With DFT-r2SCAN, we obtain for FeRb2F6 [I4/mmm] a largest atomic moment of 1.64 μB, a magnetisation of 0.00 T and a lead of parallel spins over the best other order of 0.0 meV per magnetic atom.
Calculations on TlCrSnS4 [Pm] with r2SCAN+rVV10 yield a largest atomic moment of 2.75 μB, a magnetisation of 0.00 T and a lead of parallel spins over the best other order of -19 meV per magnetic atom.
With DFT-r2SCAN, we obtain for WMn4N5 [I-4] a largest atomic moment of 3.35 μB, a magnetisation of 0.00 T, a size of the spin polarisation at Fermi level of 0.0 % and a lead of parallel spins over the best other order of -334 meV per magnetic atom.
When CoGeO3 (C2/c) is measured, the ordered moment is 2.86 μB (single crystal, for Co, 3 K, single-crystal neutron diffraction). With r2SCAN+U, we obtain for cobalt metagermanate [Cmmm] a largest atomic moment of 2.65 μB, a magnetisation of 0.48 T and a lead of parallel spins over the best other order of 0.4 meV per magnetic atom.
As measured, SrCoO3 (Pm-3m) has an ordered moment of 2.5 μB (cubic perovskite, single crystal, for Co, high-pressure synthesis) and a saturation moment per atom of 0.5 μB (cubic perovskite). With DFT-PBE, we obtain for cubic perovskite strontium cobaltate [Pm-3m] a largest atomic moment of 1.80 μB, a magnetisation of 0.53 T, a size of the spin polarisation at Fermi level of 73 % and a lead of parallel spins over the best other order of 118 meV per magnetic atom.
Calculations on Cr5Mn2O12 [P-1] with r2SCAN+U yield a largest atomic moment of 2.92 μB, a magnetisation of 1.26 T and a lead of parallel spins over the best other order of 12 meV per magnetic atom.
With DFT-r2SCAN, we obtain for ScGd3O6 [R-3] a largest atomic moment of 6.84 μB, a magnetisation of 0.00 T and a lead of parallel spins over the best other order of -4 meV per magnetic atom.
Calculations on NiMnAs [Pnma] with DFT-r2SCAN yield a largest atomic moment of 3.92 μB, a magnetisation of 1.12 T, a size of the spin polarisation at Fermi level of 78 % and a lead of parallel spins over the best other order of 9 meV per magnetic atom.
Calculations on V5Ge2Si [I4/mcm] with DFT-r2SCAN yield a largest atomic moment of 0.77 μB, a magnetisation of 0.00 T, a size of the spin polarisation at Fermi level of 0.0 % and a lead of parallel spins over the best other order of -6 meV per magnetic atom.
With r2SCAN+U, we obtain for TaNi2Lu3O9 [Pna2_1] a largest atomic moment of 1.67 μB, a magnetisation of 0.00 T and a lead of parallel spins over the best other order of -29 meV per magnetic atom.
With DFT-PBE, we obtain for GaGd3O6 [Cmc2_1] a largest atomic moment of 6.80 μB, a magnetisation of 0.00 T and a lead of parallel spins over the best other order of -6 meV per magnetic atom.
Calculations on Co2Na2K3F12 [Cm] with r2SCAN+U (remark: the magnetic order is undecided) yield a largest atomic moment of 3.14 μB, a magnetisation of 0.21 T and a lead of parallel spins over the best other order of 0.0 meV per magnetic atom.